Calculated properties

GGA-PBEsol run on Co3 Ni1 Pd3 [R3m, #160] finished: mean density of states in a window of roughly ±0.2 eV centred on EF = 1.273 states/eV per atom, spin polarization near EF = -66.96 %, largest atomic spin magnetic moment = 1.849 μB
r2SCAN meta-GGA run on chalcopyrite CuAlS2 [I-42d], Pt substituting for Al, 1 in 8 finished: substitution energy = 3.8 eV
GGA-PBEsol run on SrBi2O6 [P-31m], (11-20) surface, 11.2 Å film finished: ionization potential = 7.0 eV
MGGAC run on Sb2 Se1 Te2 [P-1, #2], nanosheet, 2-layer finished: conduction band minimum below the vacuum level = 4.2 eV
PET-OMat-S (machine-learned potential) run on InGa2AlP4 [P-42m], Si substituting for Ga, 1 in 8 finished: substitution energy = 0.8 eV
r2SCAN meta-GGA run on MgLaZn [P-62m] finished: mean density of states in a window of roughly ±0.2 eV centred on EF = 0.870 states/eV per atom
GGA-PBEsol run on GdPdIn [P31m], neutral In vacancy, 27-atom cell finished: mean density of states in a window of roughly ±0.4 eV centred on EF = 0.888 states/eV per atom, spin polarization near EF = -27.02 %, total magnetic moment per cell = 64.44 μB, largest atomic spin magnetic moment = 7.030 μB
DFT-LDA run on C1 Ti2 [P-3m1, #164], neutral C_i center, calculated in a cell of 27 atoms finished: mean density of states in a window of roughly ±0.4 eV centred on EF = 0.729 states/eV per atom
r2SCAN meta-GGA run on Zr4CoPd [P4/mcc], (101) surface, 8.3 Å film finished: mean density of states in a window of roughly ±0.2 eV centred on EF = 1.038 states/eV per atom
r²SCAN+rVV10 run on Br1 H1 Pb1 Se1 [C2/m, #12], S_Br center, on 1 of 6 sublattice sites finished: calculated largest spacing between adjacent energy levels near the Fermi level = 1.945 eV, calculated E_gap (HOMO-LUMO) = 0.000 eV
r2SCAN meta-GGA run on Nb2 Ru5 Ti3(110) surface [P2/m, #10], 11.2 Å thin film finished: mean density of states in a window of roughly ±0.2 eV centred on EF = 0.613 states/eV per atom
HSEsol run on Sc2S2BrI [Pmm2], sheet, 2 layers finished: calculated band-gap energy = 2.7 eV
GGA-PBEsol run on Ca4 La1 Te8 Y3 [R-3m, #166], Br_Te center (next to 3 Ca, 1 La and 2 Y), on 1 of 16 sublattice sites finished: substitution energy = 0.4 eV
GGA-PBEsol run on Al1 Au4 Ti3(100) surface [I4/mmm, #139], 8.8 Å thin film finished: surface energy = 1.5 J m⁻²
r²SCAN+rVV10 run on Ni1 S2 [P21/c, #14], nanosheet, 4-layer finished: ionization potential = 5.0 eV
optB88-vdW run on rock-salt PbTe [Fm-3m, #225], S_Te center, on 1 of 16 sublattice sites (remark: doubtful: it includes the strain energy of another functional's geometry) finished: substitution energy = -0.3 eV
HSE06 hybrid DFT run on In4 Mn1 S8 Sn1 [R3m, #160], neutral V_S center (next to 3 In and 1 Sn), calculated in a cell of 28 atoms (remark: not the ground state; doubtful: the run may have ended in a false, metastable or unconverged electronic or spin state) finished: mean density of states in a window of roughly ±0.4 eV centred on EF = 0.124 states/eV per atom, spin polarization near EF = -6.36 %, total magnetic moment per cell = 7.784 μB
r2SCAN meta-GGA run on Bi1 Pd3 [Pmma, #51], Mg_Bi center (site 2 of 2), on 1 of 8 sublattice sites finished: mean density of states in a window of roughly ±0.4 eV centred on EF = 0.480 states/eV per atom
HSE06 hybrid DFT run on Hf3 Mo2 Pd1 [Cmmm, #65], neutral Mo_Pd center, calculated in a cell of 24 atoms finished: mean density of states in a window of roughly ±0.4 eV centred on EF = 0.889 states/eV per atom
GGA-PBEsol run on Ag1 Cu1 Sr1(11-20) surface [P-6m2, #187], 13.4 Å thin film finished: mean density of states in a window of roughly ±0.2 eV centred on EF = 0.355 states/eV per atom
r2SCAN meta-GGA run on In1 Pd2 Th2(100) surface [P4/mbm, #127], 11.7 Å thin film finished: surface energy = 1.6 J m⁻²
r2SCAN meta-GGA run on Mn5Si3-type Y5Si3, Re_Si center, on 1 of 12 sublattice sites finished: substitution energy = 2.9 eV
HSE06 hybrid DFT run on Al1 C2 Ru1 Zr4 [P-6m2, #187], N_C center, on 1 of 8 sublattice sites (remark: doubtful: the cells may differ in a second way, such as a distortion that only some of them made, so their differences needn't come from the stated change) finished: mean density of states in a window of roughly ±0.4 eV centred on EF = 0.387 states/eV per atom
HSE06 hybrid DFT run on O3 Sr2 Zn1(001) surface [C2/c, #15], 17.7 Å thin film finished: calculated band-gap energy = 3.6 eV
HSE06 hybrid DFT run on Ba1 La2 O5 Zn1 [I4/mcm, #140], Au_Zn center, on 1 of 4 sublattice sites finished: calculated largest spacing between adjacent energy levels near the Fermi level = 2.680 eV, calculated E_gap (HOMO-LUMO) = 1.427 eV, total magnetic moment per cell = 1 μB, largest atomic spin magnetic moment = 0.293 μB [lab value: Ba1 La2 O5 Zn1 (I4/mcm): optical gap 4.7 eV (roughly, from a Tauc plot for an indirect gap, at an unstated temperature, by diffuse reflectance, on a powder)]
r2SCAN meta-GGA run on Ag6 Al2 La1 [P4/mmm, #123], neutral V_La center, calculated in a cell of 36 atoms finished: mean density of states in a window of roughly ±0.4 eV centred on EF = 0.399 states/eV per atom
r2SCAN meta-GGA run on Ir8 Mg1, film, in (110) orientation,, around 12 Å thick, {100} surface in the parent cubic setting finished: electron work function = 5.4 eV
r2SCAN meta-GGA run on Ca3 S8 Sc3 Zn1 [R-3m, #166], N_S center (6-fold site), on 1 of 16 sublattice sites finished: mean density of states in a window of roughly ±0.4 eV centred on EF = 0.158 states/eV per atom
HSE06 hybrid DFT run on Mo1 Nb14 Rh1 [P4/mmm, #123], neutral V_Nb center (site 2 of 5), supercell size: 32 atoms, reference: pure elements (remark: doubtful: it includes the strain energy of another functional's geometry) finished: energy of formation = 2.5 eV
HSE06 hybrid DFT run on Li3 Np1 O4 [Fmmm, #69] finished: largest atomic spin magnetic moment = 1.704 μB
r²SCAN+D3(BJ) run on ordered Hg0.25Zn0.75Te(010) surface [Cm, #8], 10.9 Å thin film finished: surface energy = 0.4 J m⁻²
GGA-PBEsol run on Ca2GaAl2 [C2/m], Li substituting for Ga, 1 in 6 finished: substitution energy = 1.2 eV